Simulation summary

* GeSb2Se2Te2 (space group R3m), neutral missing Sb atom (next to 3 Se and 3 Te), relative to the pure elements, supercell of 28 atoms: MACE-MPA-0 (machine-learned potential) (remark: doubtful: it includes the strain energy of another functional's geometry) defect formation energy 0.46 eV
* PdWSi (space group P-62m): LDA average volume per atom 13.9 Å³ per atom
* hexagonal rhenium diboride, S incorporated on the B sublattice, 1/16 substitution: PET-OMAD-S (machine-learned potential) substitution energy 3.06 eV
* Si3CGe2 (space group I-4m2), (100) slab, 5.4 Å thick layer: PBEsol surface energy γ 1.09 J/m2
* 2H-tungsten ditelluride (space group P63/mmc), freestanding sheet, 3 layers thick: r²SCAN+rVV10 cleavage energy E_cl 0.38 J/m2
* MoWSe4 (space group P-6m2): PBEsol calculated largest energy gap near the Fermi level 0.749 eV, calculated gap between the highest occupied and lowest unoccupied levels 0.749 eV [lab value: Mo0.5W0.5Se2 (monolayer, P63/mmc): optical gap = 1.65 eV (monolayer, 12 K, photoluminescence)]
* La2O3 (lanthanum oxide) (space group C2/m), Cl incorporated on the O sublattice (4-fold site), -2.4% biaxial strain in the (10-10) plane, 1/24 doping: PBE+D4 (remark: doubtful: it includes the strain energy of another functional's geometry) substitution energy 4.46 eV
* Te6O11Br2 (space group Cmcm): PBE+D3(BJ) unit cell dimension a 11.75 Å, cell length b 6.911 Å, cell parameter along the c axis 15.60 Å [lab value: a = 11.816, b = 6.88, c = 15.823 Å (diffraction, on the paper's own axes)]
* InGaZnO4 (IGZO) (space group R3m), (11-20) slab, 8.3 Å thick layer: HSE06 CBM depth below vacuum 4.20 eV
* Pt2GeSi (space group Pmn21), (100) slab, 3.6 Å thick layer: PBE density of states within about 0.2 eV of the Fermi energy 0.503 states/eV per atom
* Y2La4O9 (space group C2/m): SevenNet-l3i5 (machine-learned potential) formation enthalpy -3.44 eV atom⁻¹
* TiZrNb2O8 (space group I-42m): MACE-MPA-0 (machine-learned potential) average volume per atom 11.1 Å³ per atom
* InGaSb2 (space group Cm): r²SCAN formation enthalpy 0.02 eV atom⁻¹
* IrZr2 (space group I4/mcm), (101) slab, 4.3 Å thick layer: LDA WF 3.31 eV
* InScN2, film with its surfaces parallel to the (110) planes, slab thickness ca. 9 Å, Miller indices {100} in the underlying cubic lattice, Al substitution at the outermost Sc positions: PBEsol average nearest-neighbor distance 2.153 Å, vertical distance between the top and bottom atoms 6.913 Å, distance from a substituted site to the nearest host atom in the film 1.935 Å
* AlYScN3 (space group P3m1), (11-20) slab, 6.3 Å thick layer: PBE (remark: doubtful: it includes the strain energy of another functional's geometry) surface energy γ 1.79 J/m2